Computed values

tetragonal Mn$_6$RuPdN$_2$ [No. 123] by PBE (remark: doubtful) -> magnetic moment 1.20 Bohr magnetons per atom
BaFeO3 [Pm-3m], +2.25% shear strain between [001] and [110] by HSE06 -> magnetic moment 0.80 Bohr magnetons per atom; vs observed: unstrained BaFeO3 (cubic perovskite, Pm-3m): saturation moment per atom = 0.7 μB (powder, in a saturating field, magnetisation)
hexagonal RhCo [No. 187] by PBEsol -> magnetic moment 1.26 Bohr magnetons per atom
orthorhombic FeCoPtNi [No. 47], under uniaxial strain of +1.6% in the [001] direction, other dimensions fixed by PBEsol -> magnetic moment 1.40 Bohr magnetons per atom; vs observed: unstrained FeCoPtNi (alloy, Fm-3m): saturation moment per atom = 1.452 μB (50 K, isothermal magnetization)